Crystal & Space group & System & Method & Remark & Result & expt. \\
\hline
Ga2AlP3 & C2, #5 & - & r2SCAN & - & mean atomic volume 20.3 Å3/atom & - \\
NaBa2Ta3O9 & P-3m1 & neutral B interstitial, 30-atom cell & TASK & - & density of states within about 0.4 eV of the Fermi energy 0.174 states/eV per atom & - \\
lithium niobate-type magnesium titanium trioxide & - & vanadium-for-Ti substitution, 1 out of 8 & PBEsol & - & net spin magnetisation per cell 1 μB; maximum site-projected spin moment 0.874 μB & - \\
ordered Sc0.5Ga0.5N(010) surface & Cm, #8 & 6.7 Å thick film & HSE06 & - & calculated E_g (direct) 2.731 eV & - \\
MgHfZn2 & Fm-3m & (110) surface, 9.1 Å film & SOGGA & - & E_vac − E_F 4.35 eV & - \\
Ta2CrS6 & C2/m, #12 & freestanding sheet, 1-layer slab & r2SCAN+D3(BJ) & - & density of states within about 0.2 eV of the Fermi energy 0.270 states/eV per atom; spin polarization near E_F -47.50 %; maximum site-projected spin moment 2.657 μB & - \\
InMnI3 & - & (110)-oriented slab, approximately 8 Å thick, indexed in the ordered unit cell, with Cl on the outermost I sites & PBEsol & - & E_vac − E_CBM 4.35 eV & - \\
TiNb3CN3 & R3m & - & PBEsol & - & mean atomic volume 10.4 Å3/atom & - \\
Co3Ni & P-6m2, #187 & - & PBEsol & - & lattice constant a 2.456 Å; cell parameter along the c axis 7.948 Å; density ρ 9.422 g/cm^3; average nearest-neighbor distance 2.436 Å; mean interatomic distance between nickel and its 12 nearest neighbouring atoms 2.453 Å & - \\
Sn3Ge4C & P3m1, #156 & neutral Sn vacancy (site 1 of 3), 32-atom simulation cell, with respect to the elemental phases & LDA & doubtful: it includes the strain energy of another functional's geometry & E_form 1.78 eV & - \\
Sr4Au2N & I4/mmm, #139 & - & PBEsol & - & density of states within about 0.2 eV of the Fermi energy 0.466 states/eV per atom; G_H 17.83 GPa; modulus of elasticity (Hill average) 46.60 GPa; elastic stiffness constant C11 77.83 GPa; elastic stiffness constant C12 13.00 GPa; elastic stiffness constant C13 27.75 GPa & - \\
CaLa2Ag6 & P6/mmm & (10-10) surface, 14.3 Å film & PBEsol & - & surface formation energy 1.07 J m⁻² & - \\
RbAg2FeV2O8 & P-3, #147 & - & r2SCAN & not the ground state & maximum site-projected spin moment 4.051 μB & ordered moment 3.3 μB (for Fe, 1.5 K, neutron powder diffraction) \\
palladium diselenide (PdSe2) & P2_1/c, #14 & Te-for-Se substitution, 3.12% Te substitution & r2SCAN+rVV10 & - & lattice constant a 4.190 Å; unit-cell edge length b 5.738 Å; cell parameter along the c axis 5.896 Å; average of the 3 shortest interatomic distances from the doping site 2.573 Å; relative variation of the volume per atom 0.738 % & - \\
BaTaSe3 & P63/mmc & Sc substituting for Ba, 1 in 6 & PBEsol & - & density of states within about 0.4 eV of the Fermi energy 0.472 states/eV per atom & - \\
SrTiIr(100) surface & P4/nmm, #129 & 4.3 Å thick film & SCAN+rVV10 & - & density of states within about 0.2 eV of the Fermi energy 0.858 states/eV per atom & - \\
Mn3Al10 & P63/mmc & Ag substituting for Mn, 1 in 6 & PBEsol & - & density of states within about 0.4 eV of the Fermi energy 0.484 states/eV per atom; spin polarization near E_F -2.30 %; net spin magnetisation per cell 4.452 μB; maximum site-projected spin moment 1.068 μB & - \\
Hg3S2Se & P3m1, #156 & - & rMS-RPBEl & doubtful: it includes the strain energy of another functional's geometry & enthalpy of formation -0.08 eV/atom & - \\
HfRhAl(100) surface & Pnma, #62 & 12.6 Å thick film & HSE06 & doubtful: it includes the strain energy of another functional's geometry & surface formation energy 2.04 J m⁻² & - \\
MgAgZn2 & I-4m2, #119 & - & HISS & - & density of states within about 0.2 eV of the Fermi energy 0.191 states/eV per atom; mean Fermi velocity ⟨v_F⟩ 13.26 10⁵ m/s & - \\
ordered In0.5Ga0.5N & - & (100)-oriented slab, film thickness ca. 8 Å, Miller–Bravais indices {11-20} in the hexagonal parent, Al substitution at the outermost In positions & r2SCAN & - & E_vac − E_CBM 4.32 eV & - \\
M-type lutetium orthotantalate & C2/c, #15 & Ni-for-Ta substitution, 1 out of 4 & PBEsol & - & net spin magnetisation per cell 1 μB; maximum site-projected spin moment 0.305 μB & - \\
BaSr3S4 & P4/mmm & (110) surface, 9.1 Å film & r2SCAN & - & surface formation energy 0.41 J m⁻² & - \\
La3Ni2N3P2 & I4/mmm, #139 & - & r2SCAN & - & lattice constant a 3.804 Å; cell parameter along the c axis 21.40 Å; density ρ 6.845 g/cm^3; average nearest-neighbor distance 2.170 Å; mean nearest-neighbor distance d_NN(P) 1.709 Å & - \\
NdAsO4 & I41/a & (001) surface, 5.7 Å film & PET-OMat-S (machine-learned potential) & - & surface formation energy 0.65 J m⁻² & - \\
Ti2ZnN MAX phase & - & - & r2SCAN & - & density of states within about 0.4 eV of the Fermi energy 0.492 states/eV per atom & - \\
NbRu3(100) surface & I4/mmm, #139 & 5.8 Å thick film & SevenNet-0 (machine-learned potential) & - & surface formation energy 2.53 J m⁻² & - \\
SrAl2H2(11-20) surface & P-3m1, #164 & 9.0 Å thick film & HSE06 & - & E_vac − E_F 3.69 eV & - \\
Mg4PtCu & I422, #97 & - & PBEsol & without LO-TO splitting & highest-frequency Γ mode without LO–TO splitting 277 cm^-1 & - \\
ordered MoGe0.5Si1.5(110) surface & P4mm, #99 & 4.6 Å thick film & rev-vdW-DF2 & - & E_vac − E_F 4.45 eV & - \\
YPdTl & P31m, #157 & In-for-Tl substitution, 1 out of 9 & r2SCAN & - & density of states within about 0.4 eV of the Fermi energy 0.582 states/eV per atom & - \\
TiBi2FeO6 & R3, #146 & neutral O vacancy (4-fold site), simulation box of 30 atoms & r2SCAN0 & - & calculated widest DOS gap near the Fermi level E_F 2.512 eV; calculated E_LUMO − E_HOMO 2.512 eV; net spin magnetisation per cell 12 μB; maximum site-projected spin moment 3.563 μB & - \\